Crystal	Space group	Method	Result	measured
Pt2Al3	P-3m1	OFR2	formation energy -1.02 eV/atom	formation enthalpy = -475 kJ/mol (quoted from the de Boer and Pretorius compilations)
tetragonal lanthanum tetraboride	P4/mbm	PBE+D3	volume 10.9 Å³/atom	volume = 11.21 Å³/atom (diffraction)
rutile cobalt(II) fluoride	-	DFT-PBEsol	spin moment of Co 2.49 μB	ordered moment = 2.57 μB (for Co, at a low temperature)
cubic elpasolite Cs$_{2}$KMnF$_{6}$	-	DFT (r2SCAN)	theoretical least direct gap 1.07 eV	-